With r²SCAN, we obtain for the (0001) surface of Mn5Ge3 (space group P63/mcm) (remark: on (0001), next to Mn) a r2SCAN energy of H₂O fragments coadsorbed on neighboring sites of -1.27 eV.
With r²SCAN, we obtain for Li2PbO3 (space group C2/c) a formation energy per atom of -1.57 eV atom⁻¹.
Calculations on B1 zirconium nitride with a learned potential, harmonic, on a structure that the potential relaxed and DFT didn't yield a lowest Γ-point optical phonon frequency from a machine-learned potential (negative if imaginary) of 530 cm^-1, a maximum phonon frequency at Γ from a machine-learned interatomic potential (no NAC) of 530 cm^-1, a lowest phonon frequency at cell-doubling wavevectors from a machine-learning potential (negative if imaginary) of 173 cm^-1, a most negative phonon frequency (MLIP, 0 if no imaginary modes) of 0 cm^-1, a MLIP maximum phonon frequency of 536 cm^-1 and an average phonon frequency from a machine-learning interatomic potential of 346 cm^-1.
Calculations on Y5Hf3N8 (space group R-3m) with r²SCAN yield a volume per atom of 13.3 Å³/atom.
Calculations on Sc₂Si (space group Pnma) with r²SCAN yield a formation energy per atom of -0.66 eV atom⁻¹.
Calculations on the Ag₂CdSiSe₂S₂ (100) surface (space group C2) with r2SCAN+rVV10 (remark: may be polar) yield a surface formation energy of 1.07 J m-2.
Calculations on the Zr₃NbC₂N₂ (011̄8) surface (space group R3̄m) with r²SCAN (remark: on (01−18), N next to Zr, H to N) yield a r2SCAN energy of NH₃ fragments coadsorbed on neighboring sites of -0.31 eV.
Calculations on Rh₄SiAs₃ (space group Pm) with r²SCAN yield a calculated density of 9.11 g/cc, a ΔE vs. competing phases of 30 meV atom⁻¹, an atomisation energy per atom of 5.00 eV atom⁻¹ and a DOS at the Fermi level of 0.36 per eV per atom.
With HSE06, we obtain for CaCeReH₆ (space group F4̄3m) a volume per atom of 11.0 Å³/atom.
With r2SCAN+rVV10, we obtain for ZnIn2SnAs4 (space group I-42m) a calculated direct band gap of 0.21 eV.
With vdW-DF3-opt2, we obtain for Ta₂NbTe₆ (space group C2/m) a net spin moment of 0.00 μB per atom.
Calculations on a Pt-for-In substitution in ordered AgInSe₁.₅S₀.₅ (space group C2) with the study of a defect (r2SCAN+rVV10, against HSE06's band edges) yield a formation energy of the defect with the Fermi level at mid-gap, under growth conditions that favour it of 2.17 eV.
With G0W0@r2SCAN, we obtain for potassium dimolybdate (K₂Mo₂O₇) (space group P1̄) a calculated minimum direct gap minus fundamental gap from G0W0, excluding exciton binding of 0.00 eV.
Calculations on V₃SeCl₇ (space group P6₃mc) with r²SCAN yield a maximum local moment m_max of 1.74 μ_B, a magnetisation μ0M of 0.00 T and an energy by which FM order is favored over the best competing order of -3 meV per magnetic atom.
Calculations on Zn2VN3 (space group Cmc21) with DD-r2SCANH with spin-orbit coupling yield a calculated bandgap energy of 2.33 eV. In experiments on Zn2VN3 (alloy, P63mc), the band gap is 2.15 eV (film, optical transmittance edge).
With r²SCAN, we obtain for Ni₇Si (space group Fm3̄m) a net spin moment of 0.47 μB per atom.
With r²SCAN, we obtain for the Nb₁₀Ge₇ (101̄0) surface (space group P3̄1m) a surface formation energy of 2.07 J m-2.
With r²SCAN, we obtain for CaNi₅Sb₃ (space group Cmcm) a modulus of elasticity in shear of 23 GPa and an E of 63 GPa.
With a hydrogen-like model (on r2SCAN's band mass), we obtain for a Sc-for-Mg substitution in Bi₂MgO₄ (space group C2/m) (remark: a hydrogen-like estimate) a donor level below the CBM (HSE06) of 0.01 eV and a deepest defect energy level above the VBM or below the CBM, whichever is closer (DFT-HSE06) of 0.01 eV.
Calculations on Mg₂Hg (space group Pnma) with r²SCAN yield a calculated density of 6.60 g/cc, a ΔE vs. competing phases of -12 meV atom⁻¹, an atomisation energy per atom of 1.52 eV atom⁻¹ and a DOS at the Fermi level of 0.34 per eV per atom.
With r²SCAN, we obtain for the Cu₂CdSiSe₃S (010) surface (space group Cm) a surface formation energy of 0.54 J m-2.
With HSE06 with spin-orbit coupling where it matters, at 300 K, we obtain for PrInS2 (space group R-3m) (remark: without spin-orbit coupling) a HSE06 hole DOS mass of 0.30 m_e.
Calculations on NiZn15Sn16Sb32 (space group P-4) (no spin) with HSEsol yield a formation energy per atom of -0.08 eV atom⁻¹.
With r²SCAN, we obtain for Ta₂₄W₇Ga (space group Fm3̄m) a net spin moment of 0.00 μB per atom.
Calculations on Fe₃Pb₂ (space group R3̄m) with r²SCAN yield a formation energy per atom of 0.29 eV atom⁻¹.
Calculations on Pt9Ag17Sb (space group R3m) with r²SCAN yield a formation energy per atom of -0.05 eV atom⁻¹.
With r²SCAN, we obtain for CuZn₁₈W₁₇N₃₆ (space group P3m1) (remark: the magnetic order is undecided) a net spin moment of 0.01 μB per atom.
Calculations on the ordered Hg₀.₂₅Zn₀.₇₅S (100) surface (space group P4̄3m) with r2SCAN+rVV10 yield a surface formation energy of 0.81 J m-2.
With r²SCAN, we obtain for NaTaN₂ (space group R3̄m) a volume per atom of 11.9 Å³/atom.
With learned potential, on a structure that it relaxed and DFT didn't, we obtain for the SmFe₂SiC (112) surface (space group Cmcm) (slab: large) a H adsorption energy from a machine-learned potential (geometry optimized with that potential, not DFT) of -1.01 eV.
Calculations on the (111) facet of strontium metatantalate (SrTa₂O₆) (space group Pm3̄) with r2SCAN+rVV10 yield an electron affinity at the semilocal level of 3.56 eV and a semi-local DFT ionization potential (IP) of 6.18 eV.
Calculations on the KNa₃WO₅ (001) surface (space group C2/m) with r²SCAN yield a surface formation energy of 0.31 J m-2.